SnGe9 (R3m), -2.4% uniaxial strain along [1-100] by SevenNet-0 (machine-learned potential) → volume 25 Å³ per atom
vanadium carbide (P63/mmc), starting model isostructural with NiAs by WC (remark: doubtful: it includes the strain energy of another functional's geometry) → energy relative to the rocksalt structure 254.5 meV/atom
La2Na2O10Si3 (I4/mmm) by PET-OMAD-S (machine-learned potential) → volume 11 Å³ per atom
As2GaIn3Sb2 (P-4m2) by DFT (PBE) → energy of formation -0.2 eV per atom
ScY2AlO6 (R3) by DFT (PBE) (remark: doubtful: it includes the strain energy of another functional's geometry) → energy of formation -3.3 eV per atom
TiNbAlC (P-6m2), P-6m2 order with 0% unlike pairs by optB88-vdW → volume 14 Å³ per atom
PbPTe3, sheet by BLYP → ionization potential 5.0 eV
Bi4Ge (I4/mmm) by MACE-MPA-0 (machine-learned potential) → energy of formation 0.2 eV per atom
Ge6Si5Sn (C2) by GFN1-xTB (tight binding) → volume 24 Å³ per atom
Co12NbTi3 (Cmmm) by DFT (LDA) (remark: doubtful: it includes the strain energy of another functional's geometry) → energy of formation -0.3 eV per atom
ZrNbSi2 (Pmmm), at 2.5 GPa by PET-OMAD-S (machine-learned potential) → lowest optical phonon at the zone centre (negative if imaginary) -68.49 cm⁻¹
AuAgO8Br2 (R3m) by MACE-MPA-0+D3(BJ) (machine-learned potential) → energy of formation 0.3 eV per atom
FeSeTe (Pmn21), -1% (001) biaxial strain by DFT (PBE) → energy relative to the unstrained cell 3.277 meV/atom, mean in-plane stress, positive in tension -2.699 GPa
Sn2GeSiO8 (Pmmm), -1.6% uniaxial strain along [100] by DFT (PBE) → hole mass (harmonic mean over directions) 1.656 m_e, energy relative to the unstrained cell 2.863 meV/atom, uniaxial stress, positive in tension -5.229 GPa
Ba2MoO6Zn (Fm-3m) by PET-MAD-S 1.6+D3(BJ) (machine-learned potential) → volume 13 Å³ per atom
In2STe (P4/mbm) by DFT (PBEsol) → density 5.869 g/cm³, mean distance to the nearest neighbour 2.731 Å, lattice constant a 8.029 Å, lattice constant c 6.834 Å
HfZrSn2Se8, sheet by DFT (PBEsol) → density of states within about 0.2 eV of the Fermi level 0.190 states/eV per atom
LiNaTe2 (P63/mmc), -1.5% (0001) biaxial strain by DFT (PBEsol) (remark: doubtful) → density of states within about 0.2 eV of the Fermi level 0.078 states/eV per atom
AgLaO2 (R-3m) by DFT (r2SCAN) → volume 19 Å³ per atom
Al3AsP2 (I-4m2) by GW (G0W0@PBE) → calculated smallest direct gap 2.585 eV
Cd2HgS4Zn (P3m1) by DFT (PBE) → elastic constant C13 38.75 GPa, elastic constant C33 100.6 GPa, elastic constant C44 16.19 GPa, Poisson's ratio (Hill average) 0.349, longitudinal speed of sound in a polycrystal 3.924 km/s, transverse speed of sound in a polycrystal 1.890 km/s
skutterudite cobalt triantimonide by DFT (PBEsol) → volume 23 Å³ per atom [experiment: volume = 23.69 Å³/atom (diffraction)]
GeO4Te (Cmmm) by DFT (PBEsol) → energy of formation -1.2 eV per atom
IrO4Ru (P-421m), +3% (110) biaxial strain by DFT (r2SCAN) → volume 11 Å³ per atom